crystal; space group; case; theory; remark; result; measured
Cd3Zn4SSe6; Cm; -; DFT (r2SCAN); -; enthalpy of formation -0.81 eV per atom; -
monoclinic Ta6Nb2CN3; P2/m; neutral vacancy on the Ta sublattice (site 1 of 3), 24-atom cell; HSE03; -; density of electronic states g(E) within roughly 0.4 eV on either side of the Fermi level 0.343 states/eV per atom; -
triclinic Hf3Sn2Se5Te5; P1; neutral Te interstitial, 30-atom cell, from the pure elements; rev-vdW-DF2; doubtful: it includes the strain energy of another functional's geometry; defect formation energy 0.99 eV; -
PbSb2O6-type manganese antimonate; -; (11-20) facet, 10.4 Å film; hybrid DFT (HSE06); -; net magnetic moment μ 0.56 μB per atom; -
tetragonal HfTiCu3; P4/nmm; (100) facet, 9.5 Å film; hybrid DFT (HSE06); doubtful: it includes the strain energy of another functional's geometry; E_surf 2.10 J m-2; -
rhombohedral TaS2H; R3m; -; DFT (LDA); -; V/N 14.3 Å^3/atom; -
BaLa2Pt; R-3m; neutral La vacancy, 28-atom cell; DFT (PBEsol); -; density of electronic states g(E) within roughly 0.4 eV on either side of the Fermi level 1.289 states/eV per atom; -
hcp Ni; P63/mmc; -; vdW-DF2; -; calculated E_gap 0.00 eV; Ni (Fm-3m): band gap 0 eV (a metal, no gap)
Rh4Zn3Sb; I4/mmm; (100) surface, 6.5 Å film; hybrid DFT (HSE06); -; calculated E_gap 0.00 eV; -
LaSeCl; Pnma; (100) surface, 7.5 Å film; r2SCAN+SOC; -; conduction band minimum below the vacuum level 3.88 eV; -
trigonal Ca3STe2; P-3m1; -; DFT (PBEsol); -; "cell length a 4.286 Å; unit cell dimension c 10.59 Å"; -
W3Mo3Ni2; P4mm; neutral W-on-Ni antisite (next to 4 Mo and 8 W), 32-atom cell, from the pure elements; DFT (r2SCAN); -; defect formation energy 1.55 eV; -